First-principles data

[SCAN] GaBAs2 (space group P3m1), +2.4% biaxial strain in the (0001) plane: average volume per atom = 18.7 Å³/atom
[HSE06+D3(BJ)] 1T-Se2V: average volume per atom = 19.0 Å³/atom
[r²SCAN] PRbZn (space group No. 187): average volume per atom = 26.1 Å³/atom
[PET-OMAD-S+D3(BJ) (machine-learned potential)] CsLiSe (space group No. 129): average volume per atom = 25.9 Å³/atom
[HSE06] CuGaLu (space group No. 194): average volume per atom = 18.5 Å³/atom
[rev-vdW-DF2] CdSSe2Zn2 (space group No. 8), uniaxially strained by +1% along [100]: average volume per atom = 24.2 Å³/atom
[HSE06] SrSi2-type BaSi2, biaxial ε∥ = +2.4%, (001) plane: average volume per atom = 25.9 Å³/atom; vs experiment: unstrained BaSi2 (P-3m1): volume = 25.20 Å³/atom (diffraction)
[HISS] Ta5W4 (space group No. 164): average volume per atom = 16.9 Å³/atom